DFT results

Calculations on Li2WO3(TeO3) (P21/c, No. 14) with optB88-vdW yield a ΔHf of -2.09 eV/atom.

Calculations on 3R-AgGaO2 with vdW-DF2 yield a ΔHf of -1.36 eV/atom.

With SCAN, we obtain for scheelite-type PbWO4 (I41/a, No. 88) a ΔHf of -2.04 eV/atom. Experimentally, it has a formation enthalpy of -1121 kJ/mol, or -1.937 eV/atom (298 K, Kubaschewski's thermochemical tables).

With HSEsol, we obtain for MnGa4 (Im-3m, No. 229) a ΔHf of -0.03 eV/atom.

Calculations on NdB4 (P4/mbm) with PBE0 yield a ΔHf of -0.62 eV/atom. In experiments on it, the formation enthalpy is -266 kJ/mol (give or take 0.016, at 298 K).

Calculations on B20 ReSi with vdW-DF3-opt2 yield a ΔHf of -0.26 eV/atom. Measurements on ReSi (P213) find a formation enthalpy of -52.7 kJ/mol (cubic, 298 K, uncertainty 20.9 kJ/mol).

With LAK, we obtain for BaAg2SnS4 (I222) a ΔHf of -0.97 eV/atom.

Calculations on hexagonal perovskite Ba5Ta4O15 with revPBE+D3 yield a ΔHf of -3.00 eV/atom.

With revPBE, we obtain for B6P (R-3m, No. 166) a ΔHf of -0.29 eV/atom. In experiments on it, the formation enthalpy is -129.7 kJ/mol, or -0.19204 eV/atom (298 K, from white phosphorus; uncertainty up to 25 kcal/mol; assumed Debye temperature used, vapour equilibrium).

With MACE-MPA-0 (a learned potential that was trained on PBE), at its own relaxed structure and not DFT's, we obtain for HoAu3 (Pmmn) a ΔHf of -0.72 eV/atom.

With PBE, we obtain for vacancy-ordered double perovskite Cs2TeI6 a ΔHf of -0.83 eV/atom.

With RPBE, we obtain for orthorhombic PdS2 (Pbca) (remark: it relaxed far from the starting structure) a ΔHf of -0.26 eV/atom. In the lab, it shows a formation enthalpy of -81 kJ/mol (298 K, thermochemical tables).

Calculations on Nb3Se5Cl7 (P21/m, No. 11) with PBE (remark: it relaxed far from the starting structure) yield a ΔHf of -1.04 eV/atom.

With HSE06, we obtain for La4Cu6MnS10 (P-1) a ΔHf of -1.44 eV/atom.

Calculations on hausmannite (Mn3O4) with PBE0 yield a ΔHf of -1.99 eV/atom. Measurements on it find a formation enthalpy of -1380 kJ/mol (298 K).

With PBE0, we obtain for Pb3Bi(PO4)3 (Cc, No. 9) a ΔHf of -1.97 eV/atom.

Calculations on hexagonal Mn5Si3 (P63/mcm, No. 193) with r2SCAN+rVV10 yield a ΔHf of -0.40 eV/atom. Experimentally, it has a formation enthalpy of -0.26 eV/atom (D88, 298 K).

Calculations on cubic BaZrO3 with HSE06+D3 yield a ΔHf of -3.53 eV/atom. In the lab, BaZrO3 (Pm-3m) shows a formation enthalpy of -1780 kJ/mol (298 K, Barin's thermochemical tables).

Calculations on AgAsSe2 (R-3m, No. 166) with optB86b-vdW yield a ΔHf of -0.08 eV/atom. In the lab, AgAsSe2 (phase not stated) shows a formation enthalpy of -54.4 kJ/mol (298 K, EMF).

With optB86b-vdW, we obtain for ulexite (NaCaB5O6(OH)6·5H2O) a ΔHf of -1.70 eV/atom.

Calculations on Ba3V2O8 (R-3m) with r2SCAN+D3 yield a ΔHf of -3.17 eV/atom.

Calculations on β-brass (CuZn) (Pm-3m, No. 221) with revPBE+D3 yield a ΔHf of -0.10 eV/atom. In the lab, it shows a formation enthalpy of -23 kJ/mol.

With PBE, we obtain for ErPt2 Laves phase a ΔHf of -1.10 eV/atom. When ErPt2 (Fd-3m) is measured, the formation enthalpy is -323.3 kJ/mol (powder, direct synthesis calorimetry).

Calculations on Pt2Al3 (P-3m1, No. 164) with r²SCAN yield a ΔHf of -1.09 eV/atom. Measurements on it find a formation enthalpy of -475 kJ/mol, or -0.9846 eV/atom (quoted from the de Boer and Pretorius compilations).

Calculations on ScNi (Pm-3m, No. 221) with B3LYP yield a ΔHf of -0.60 eV/atom. Experiment gives ScNi (Pm-3m) a formation enthalpy of -89.3 kJ/mol (give or take 0.024, by direct synthesis calorimetry).

Calculations on LiAlO2 (P41212, No. 92) with PBE0 yield a ΔHf of -2.85 eV/atom. Experiment gives it a formation enthalpy of -1188 kJ/mol (298.15 K, isoperibol solution calorimetry).

With r2SCAN+rVV10, we obtain for yellow InCl a ΔHf of -1.01 eV/atom. In experiments on it, the formation enthalpy is -186.2 kJ/mol (298.15 K).

Calculations on Fe2Ge3 (P-4c2, No. 116) with PBE+D3 yield a ΔHf of -0.21 eV/atom.

With r2SCAN+D3, we obtain for Sr(OH)2 (Pnma, No. 62) a ΔHf of -2.01 eV/atom. Experiment gives it a formation enthalpy of -959 kJ/mol (298 K).

With rev-vdW-DF2, we obtain for beta-RuP4 a ΔHf of -0.47 eV/atom.

With r2SCAN0, we obtain for monoclinic CdSiO3 a ΔHf of -2.42 eV/atom. Measurements on it find a formation enthalpy of -1189 kJ/mol, or -2.465 eV/atom (monoclinic, 298 K).

Calculations on EuZnGeS4 (Fddd, No. 70) with r2SCAN+rVV10 yield a ΔHf of -1.13 eV/atom.